First-principles data

According to PW91, ZnTe in P63/mmc (on the lattice of MnTe) has a density of states within about 0.2 eV of the Fermi level of 0.269 states/eV per atom and a mean Fermi velocity of 4.869 10⁵ m/s.

According to PBE+SOC, MnS in Fm-3m (remark: not the ground state) has a density of states within about 0.2 eV of the Fermi level of 0.614 states/eV per atom, a mean Fermi velocity of 5.705 10⁵ m/s and a largest spin moment on one atom of 3.899 μB. When it is measured, the ordered moment is 4.54 μB (for Mn, at 4.2 K, by neutron diffraction).

According to LDA, Ga4C in P-43m (P = 2 GPa) has a density of states within about 0.2 eV of the Fermi level of 0.316 states/eV per atom.

At the PBE level, AgLiSe in P4/mmm (on the lattice of InLiSe) shows a density of states within about 0.2 eV of the Fermi level of 0.346 states/eV per atom and a mean Fermi velocity of 5.036 10⁵ m/s.

According to LDA, GeSiCSn in Pmm2 (at 8 GPa) has a density of states within about 0.2 eV of the Fermi level of 0.254 states/eV per atom and a mean Fermi velocity of 8.627 10⁵ m/s.

According to PBEsol, GaAs in P63/mmc has a density of states within about 0.2 eV of the Fermi level of 0.416 states/eV per atom and an energy relative to the zinc blende structure of 275.7 meV/atom.

At the WC level, Ni2AgCu in Fm-3m (remark: doubtful) shows a density of states within about 0.2 eV of the Fermi level of 1.236 states/eV per atom and a spin polarisation near the Fermi level of -39.60 %.

According to r²SCAN, ZrMoN2 in P-6m2 has a density of states within about 0.2 eV of the Fermi level of 0.407 states/eV per atom.

At the PBEsol level, L12 PtNi3 in Pm-3m (P = 4 GPa) shows a density of states within about 0.2 eV of the Fermi level of 1.627 states/eV per atom, a mean Fermi velocity of 2.557 10⁵ m/s, a spin polarisation near the Fermi level of -65.50 % and a largest spin moment on one atom of 0.748 μB.

According to LDA, Nb4ZrCN4 in R3m (P = 7.5 GPa) has a density of states within about 0.2 eV of the Fermi level of 0.444 states/eV per atom.

According to LDA, NbH in I4/mmm (+0.75% biaxial strain in the (001) plane) has a density of states within about 0.2 eV of the Fermi level of 0.516 states/eV per atom and a mean Fermi velocity of 4.923 10⁵ m/s.

At the PW91 level, B2 TiCo shows a density of states within about 0.2 eV of the Fermi level of 0.926 states/eV per atom, a mean Fermi velocity of 3.410 10⁵ m/s, a spin polarisation near the Fermi level of 39.82 % and a largest spin moment on one atom of 0.938 μB.

According to WC, SnGe in I-4m2 has a density of states within about 0.2 eV of the Fermi level of 0.122 states/eV per atom.

At the LDA level, Hf5C2N3 in R-3m ((0001) plane strained biaxially by -4.5%, remaining dimensions unchanged) shows a density of states within about 0.2 eV of the Fermi level of 0.213 states/eV per atom.

At the LAK level, La2RuAlO6 in P4/mmm shows a density of states within about 0.2 eV of the Fermi level of 0.250 states/eV per atom.

At the r²SCAN level, Sr2RhO4 in I4/mmm shows a density of states within about 0.2 eV of the Fermi level of 0.298 states/eV per atom, a spin polarisation near the Fermi level of -86.23 % and a largest spin moment on one atom of 0.702 μB.